When a two-dimensional crystal of SnGe2S3Se3 (P31m, trigonal) (3 monolayers) is calculated with DFT-LDA (remark: doubtful: the smearing may have much effect on the result), the electron affinity is 5.70 eV. We ran DFT-LDA on a two-dimensional crystal of InSbSeTe2 (R3m, rhombohedral) (2 monolayers) and found that its electron affinity is 5.00 eV. When Cd4HgTe5(100) surface (Imm2, orthorhombic) (7.0 Å slab) is calculated with DFT (PBE), the electron affinity is 3.94 eV. We ran DFT (PBEsol) on the (0001) surface of α-quartz GeO2 (P3121) (5.6 Å film) and found that its electron affinity is 5.80 eV. When monoclinic gallium oxide(100) surface (12.1 Å slab) is calculated with PW91, the electron affinity is 5.19 eV. In experiments on it, the electron affinity is 4 eV (single crystal, (100) face, photoemission spectroscopy). We ran DFT (PBEsol) on a sheet of SnPtSeS3 and found that its electron affinity is 4.67 eV. We ran DFT-LDA on a two-dimensional crystal of HfPt2Se6 (C2/m, monoclinic) (1 monolayer) and found that its electron affinity is 4.76 eV. We ran PBE+D4 on the (10-10) surface of wurtzite CdSe (P63mc) (14.9 Å film) and found that its electron affinity is 4.58 eV. In experiments on CdSe (wurtzite, P63mc), the electron affinity is 4.95 eV (300 K). When a two-dimensional crystal of BiSb7S6Se6 is calculated with DFT-LDA (remark: doubtful), the electron affinity is 4.91 eV. We ran DFT (PBE) on a (110) film of HgTe (about 14 Å thick, with Se for the outermost Te) and found that its electron affinity is 5.00 eV. When Zn3STe2(010) surface (Cm, monoclinic) (12.6 Å slab) is calculated with DFT (PBEsol), the electron affinity is 3.91 eV. We ran HSE06@PBE on cesium hexachlorogermanate(111) surface (Fm-3m, cubic) (5.7 Å slab) and found that its electron affinity is 3.72 eV. When a sheet of Zn2PI (R3m) (1 layer) is calculated with PBE+D3(BJ) (remark: doubtful), the electron affinity is 3.26 eV. When scheelite-type zirconium silicate(001) surface (10.6 Å slab) is calculated with DFT (PBE), the electron affinity is 3.39 eV. When a two-dimensional crystal of lead selenide is calculated with DFT (PBE), the electron affinity is 3.25 eV. We ran DFT (PBEsol) on PdSeS(010) surface (P212121, orthorhombic) (8.7 Å slab) and found that its electron affinity is 4.72 eV. When YScN2(110) surface (P4/mmm, tetragonal) (9.4 Å slab) is calculated with PW91, the electron affinity is 3.06 eV. We ran DFT (PBEsol) on hafnium oxide(100) surface (P42/nmc, tetragonal) (8.9 Å slab) and found that its electron affinity is 1.86 eV. Experimentally, HfO2 (phase not stated) has an electron affinity of 2.7 eV. When the (10-11) surface of ilmenite-type LiNbO3 (R-3) (17.3 Å film) is calculated with rev-vdW-DF2, the electron affinity is 4.03 eV. When LiNbO3 (R3c) is measured, the electron affinity is 1.5 eV. We ran DFT (PBE) on wolframite-type scandium niobate(001) surface (7.6 Å slab) and found that its electron affinity is 3.70 eV. We ran DFT-LDA on a two-dimensional crystal of MgCdCl4 (C2/m, monoclinic) (1 monolayer) and found that its electron affinity is 4.07 eV. When alpha-cristobalite silica(001) surface (5.1 Å slab) is calculated with HSE06@PBE, the electron affinity is 3.71 eV. When SiO2 (phase not stated) is measured, the electron affinity is 0.9 eV. We ran DFT (PBEsol) on Pb4SSe3(110) surface (P4/mmm, tetragonal) (12.1 Å slab) (remark: doubtful: the k-points may have missed a band edge, or a crossing of bands) and found that its electron affinity is 3.48 eV. We ran LAK on a two-dimensional crystal of Bi2Br3Cl3 (remark: doubtful) and found that its electron affinity is 4.24 eV. We ran DFT-LDA on a neutral Bi-on-Sc antisite in a sheet of ScGeBiTe4 (28-atom cell) (remark: doubtful) and found that its electron affinity is 4.88 eV. We ran r2SCAN meta-GGA on sodium bismuth sulfide(11-20) surface (R-3m, rhombohedral) (4.0 Å slab) and found that its electron affinity is 2.39 eV. When layered α-lithium aluminate(11-20) surface (8.4 Å slab) is calculated with DFT (PBE), the electron affinity is 2.34 eV. When a two-dimensional crystal of WMoSe4 (Pmma, orthorhombic) (2 monolayers) is calculated with PBE+D3(BJ), the electron affinity is 3.88 eV. When the (100) surface of ScBS3 (I-4m2) (6.8 Å film) is calculated with DFT (PBEsol), the electron affinity is 5.95 eV. When MgZn2O3(010) surface (Imm2, orthorhombic) (9.8 Å slab) is calculated with DFT (PBE), the electron affinity is 4.38 eV. We ran DFT-LDA on GeTiO4(100) surface (Cmmm, orthorhombic) (9.7 Å slab) and found that its electron affinity is 6.96 eV. When a two-dimensional crystal of Hf2TiS6 (C2/m, monoclinic) (2 monolayers) is calculated with DFT-LDA, the electron affinity is 5.85 eV.